Computed values

## ScSn (space group Cmcm)
HSE06 results
lowest optical phonon frequency at Γ (imaginary shown as negative): 70.49 cm⁻¹

## GaAl3N4 (space group Amm2), +1% [100] uniaxial strain
r²SCAN results
largest Ga–ligand distance in the first coordination shell: 1.950 Å
mean strain normal to the load axis: -0.242 %

## Ti2PdTe3Se3 (space group R3)
r2SCAN+rVV10 results
formation energy from the elements: -0.8 eV per atom

## CaPb3Ga4O10 (space group P1)
PBEsol results
B0: 116 GPa

## wurtzite indium monophosphide, uniaxially strained by +1.5% along [1-100], zero transverse strain
B3PW91 results
calculated minimum vertical band gap: 1.522 eV
experimental value: InP (P63mc): band gap = 1.42 eV (nanostructure, 300 K, photoluminescence)

## YScO4 (space group Cm), pressure: 3 GPa
r²SCAN results
remark: without LO-TO splitting
highest-frequency Γ mode without LO–TO splitting: 933 cm⁻¹

## barium triselenide (space group P-42_1m), uniaxially strained by +3.6% along [100], zero transverse strain
sX-LDA results
calculated energy gap: 1.4 eV
experimental value: unstrained BaSe3 (P-421m): band gap = 1.6 eV (powder, optical absorption edge)

## MgTi2B6 (space group P6/mmm)
HSE06 results
DOS near EF (about ±0.2 eV): 0.161 states/eV per atom
VRH shear modulus G: 231.6 GPa
Hill Young's modulus EH: 520.3 GPa
elastic stiffness constant C11: 621.1 GPa
elastic stiffness constant C12: 72.35 GPa
elastic stiffness constant C13: 67.43 GPa